Li6PO5I in F-43m by HSE06 hybrid DFT -> volume 11.4 Å³/atom
VTaRh6 in P4/mmm by PET-MAD-S 1.6 (machine-learned potential) -> volume 13.9 Å³/atom
In3AlPAs3 in R3m, +1.5% uniaxial strain along [1-100] by MACE-MPA-0 (machine-learned potential) -> volume 27.3 Å³/atom
Ba2SrSc4O9 in R-3m by r2SCAN meta-GGA -> volume 14.2 Å³/atom
chalcopyrite cadmium silicon diarsenide in I-42d, +2% biaxial strain parallel to (100) by HISS -> volume 24.1 Å³/atom
Hf2TiGeC4 in P3m1 by WC -> volume 14.2 Å³/atom
KZn2BO3Cl2 in R32 by DFT-LDA -> volume 19.4 Å³/atom
La2MnZnN in P4/mmm by r2SCAN meta-GGA -> volume 21.3 Å³/atom
CoNi5 in Cmmm by EAM (force field) -> volume 10.9 Å³/atom
AlB2P2As in I-4m2, +3% biaxial strain parallel to (100) by PET-OMat-S (machine-learned potential) -> volume 16.0 Å³/atom
AgPbSeF in P4/nmm by SevenNet-0 (machine-learned potential) -> volume 21.1 Å³/atom
BaAl2Ga2 in I4/mmm by TM -> volume 21.7 Å³/atom
Mg4STe3 in Amm2 by HSE06 hybrid DFT -> volume 30.6 Å³/atom
CuHg2InTe4 in Cm, +1.2% biaxial strain in the (010) plane by r2SCAN meta-GGA -> volume 33.3 Å³/atom
Ru5Pt3 in P-6m2 by PET-OMAD-S (machine-learned potential) -> volume 14.0 Å³/atom
ZrPtPdZn in I-4m2 by r2SCAN meta-GGA -> volume 16.1 Å³/atom
BaSrBeAs2 in Cm by PET-MAD-S 1.6 (machine-learned potential) -> volume 28.8 Å³/atom
Y4NO3 in Pm-3m by AM05 -> volume 13.7 Å³/atom
CaMg7O8 in P3m1 by vdW-DF3-opt2 -> volume 12.6 Å³/atom
CsNaPdH2 in R3m by PET-OMat-S (machine-learned potential) -> volume 26.8 Å³/atom
SrO2 in Cmcm, +0.75% uniaxial strain along [001] by DFT (PBEsol) -> volume 17.1 Å³/atom; vs measured: unstrained SrO2 (I4/mmm): volume = 13.76 Å³/atom (diffraction)
Zn3SnS4 in P4/mmm by HISS -> volume 18.3 Å³/atom
Ge6S2Se3Te in C2/m by PET-OMat-S (machine-learned potential) -> volume 23.5 Å³/atom
Mg6AgZn in I4/mmm by mBEEF -> volume 20.1 Å³/atom